Tl3PbCl5 (space group P4_1)
functional: r²SCAN+rVV10
computed band gap: 3.45 eV

barium trimolybdate (BaMo3O10) (space group P2_1/c)
functional: HSE06
computed band gap: 3.77 eV

Ra2PtH4 (space group I4/mmm)
functional: r2SCAN
computed band gap: 2.13 eV

MgIn2Po4 (space group I-42m)
functional: HSE06
computed band gap: 0.50 eV

SrInSe2 (space group P1)
functional: HSE06
computed band gap: 1.76 eV

ScRhBi2 (space group P4/nmm)
functional: HSE06
computed band gap: 0.00 eV

BiFeSbO6 (space group P-3)
functional: HSE06
computed band gap: 1.10 eV

ferrous thiocyanate (Fe(SCN)2) (space group C2/m)
functional: HSE06
computed band gap: 2.92 eV
measured: band gap 3.2 eV (powder, diffuse reflectance)

Na2TlLaF8 (space group Pmmm)
functional: HSE06
computed band gap: 5.01 eV

LaSc2Zr (space group P4/mmm)
functional: r2SCAN
computed band gap: 0.00 eV

Y3IrPd2Sn3 (space group P-62m)
functional: r2SCAN
computed band gap: 0.00 eV

BaLaIn2 (space group P4/mmm)
functional: r2SCAN
computed band gap: 0.00 eV

Hf2MoPt (space group Fm-3m)
functional: r2SCAN
computed band gap: 0.00 eV

Cs3HgMn2Cl9 (space group R-3m)
functional: HSE06
computed band gap: 3.80 eV

FeRhO4 (space group P2_1/c)
functional: r²SCAN+U
computed band gap: 0.00 eV

MgSn(PO4)2 (space group C2/m)
functional: HSE06
computed band gap: 4.94 eV

Mn3Co4Ge (space group I4/mmm)
functional: r2SCAN
computed band gap: 0.00 eV

TeO3 (space group R-3c)
functional: GW (G₀W₀@r²SCAN)
computed band gap: 3.36 eV
measured: optical gap 3.1 eV (at an unstated temperature, by diffuse reflectance)

Sr2Pd2Bi3 (space group Cmcm)
functional: r²SCAN+rVV10
computed band gap: 0.00 eV

Ba3Al2O5Cl2 (space group I213)
functional: HSE06
computed band gap: 5.87 eV

RbLaBeSe3 (space group Cmcm)
functional: HSE06
computed band gap: 3.08 eV

Y8PtIn3 (space group P6_3mc)
functional: r2SCAN
computed band gap: 0.00 eV

Ba2TiSe4 (space group Pnma)
functional: HSE06
computed band gap: 2.36 eV

NaBiCoF6 (space group P-31c)
functional: HSE06
computed band gap: 4.96 eV

PrGdAg2O4 (space group P-3m1)
functional: HSE06
remark: 4f levels left out
computed band gap: 3.89 eV

Nb2Ni12P7 (space group P-6)
functional: r2SCAN
computed band gap: 0.00 eV

Ba2SrS3 (space group P-3m1)
functional: HSE06
computed band gap: 3.15 eV

USnN (space group P4/nmm)
functional: HSE06
computed band gap: 0.00 eV

Rb(N2)(N3) (space group Pmmn)
functional: HSE06
computed band gap: 4.43 eV

ScSbO3 (space group R3m)
functional: HSE06
computed band gap: 4.68 eV

Y4SnTe3 (space group I4/mmm)
functional: HSE06
computed band gap: 0.00 eV

barium hexaselenodiphosphate(IV) (Ba2P2Se6) (space group P2_1/c)
functional: HSE06
computed band gap: 3.13 eV